DFT results

MgBeTe<sub>2</sub> (space group I-42d, No. 122) by HSE06 hybrid DFT -> theoretical direct band gap 2.87 eV
chalcopyrite CuBTe<sub>2</sub> by HSE06+D3 -> theoretical direct band gap 1.76 eV, theoretical band gap in the presence of spin-orbit coupling 1.58 eV, crystallographic density D<sub>x</sub> 6.61 g/cm³, energy relative to competing phases 114 meV atom⁻¹
Mg<sub>3</sub>NiO<sub>4</sub> (space group Pm-3m, No. 221) by r2SCAN+U -> theoretical direct band gap 4.30 eV
Sr<sub>2</sub>NF (space group R-3m, No. 166) by HSE06 hybrid DFT -> theoretical direct band gap 2.70 eV, theoretical band gap in the presence of spin-orbit coupling 2.58 eV
La<sub>3</sub>Ta<sub>3</sub>N<sub>8</sub> (space group Pc, No. 7) by HSE06 hybrid DFT -> theoretical direct band gap 0.54 eV, theoretical band gap in the presence of spin-orbit coupling 0.52 eV
ZnInAlO<sub>4</sub> (space group Cmcm, No. 63) by HSE06 hybrid DFT -> theoretical direct band gap 3.53 eV, crystallographic density D<sub>x</sub> 5.59 g/cm³, energy relative to competing phases 94 meV atom⁻¹
KHf<sub>4</sub>Nb<sub>2</sub>N<sub>9</sub> (space group C2/m, No. 12) by revTPSS -> theoretical direct band gap 2.49 eV
TaMoO4 (space group P-1) by HSE06 hybrid DFT -> theoretical direct band gap 2.48 eV, crystallographic density D<sub>x</sub> 7.11 g/cm³
Cs<sub>2</sub>Sn(IO<sub>3</sub>)<sub>6</sub> (space group R-3, No. 148) by HSE06 hybrid DFT -> theoretical direct band gap 4.71 eV, theoretical band gap in the presence of spin-orbit coupling 4.57 eV
NaGa<sub>5</sub>S<sub>8</sub> (space group Cmc2<sub>1</sub>, No. 36) by HSE06 hybrid DFT -> theoretical direct band gap 2.91 eV, theoretical band gap in the presence of spin-orbit coupling 2.56 eV
AgAl<sub>2</sub>F<sub>7</sub> (space group P-1, No. 2) by HSE06 hybrid DFT -> theoretical direct band gap 4.83 eV
FrNb<sub>3</sub>O<sub>6</sub> (space group R-3, No. 148) by HSE06 hybrid DFT -> theoretical direct band gap 0.92 eV
KCuO (space group I4/mmm, No. 139) by HSE06 hybrid DFT -> theoretical direct band gap 2.87 eV, crystallographic density D<sub>x</sub> 3.27 g/cm³, energy relative to competing phases -62 meV atom⁻¹ [expt.: KCuO (KAgO type, I-4m2): density = 3.27 g/cm³ (directly measured density)]
chalcopyrite ZnGeP<sub>2</sub> by HSE06 hybrid DFT -> theoretical direct band gap 2.04 eV, theoretical band gap in the presence of spin-orbit coupling 1.87 eV [expt.: smallest direct gap = 2.39 eV (300 K, reflectance spectra), band gap = 2.2 eV]
SrCa(O<sub>2</sub>)<sub>2</sub> (space group P2/c, No. 13) by HSE06 hybrid DFT -> theoretical direct band gap 5.32 eV
LiAlSnSiN<sub>4</sub> (space group I-4, No. 82) by HSE06 hybrid DFT -> theoretical direct band gap 4.02 eV
NdCuO3 (space group C2/m) by HSE06 hybrid DFT (remark: 4f levels left out) -> theoretical direct band gap 2.70 eV
Cs2SiTe3 (space group C2/m) by HSE06 hybrid DFT -> theoretical direct band gap 1.95 eV, theoretical band gap in the presence of spin-orbit coupling 1.82 eV
GaClF2 (space group P-1) by HSE06+D3 -> theoretical direct band gap 4.64 eV, theoretical band gap in the presence of spin-orbit coupling 4.63 eV, crystallographic density D<sub>x</sub> 3.34 g/cm³, energy relative to competing phases 22 meV atom⁻¹
PbCd3Ti4O12 (space group R-3) by r2SCAN meta-GGA -> theoretical direct band gap 3.39 eV
Pb<sub>2</sub>MoO<sub>5</sub> (space group C2/m, No. 12) by HSE06 hybrid DFT -> theoretical direct band gap 4.07 eV
Ra<sub>4</sub>Sr<sub>3</sub>O<sub>2</sub>(O<sub>2</sub>)<sub>5</sub> (space group C2/c, No. 15) by HSE06 hybrid DFT -> theoretical direct band gap 3.88 eV, theoretical band gap in the presence of spin-orbit coupling 3.51 eV, crystallographic density D<sub>x</sub> 6.81 g/cm³, energy relative to competing phases 78 meV atom⁻¹
sillimanite (Al<sub>2</sub>SiO<sub>5</sub>) by HSE06 hybrid DFT -> theoretical direct band gap 7.23 eV [expt.: band gap = 9.1 eV (single crystal, XPS valence edge plus core-level electron energy loss onset)]
Li<sub>2</sub>GaBS<sub>4</sub> (space group I-4, No. 82) by HSE06 hybrid DFT -> theoretical direct band gap 4.04 eV, theoretical band gap in the presence of spin-orbit coupling 4.03 eV, crystallographic density D<sub>x</sub> 2.66 g/cm³, energy relative to competing phases 19 meV atom⁻¹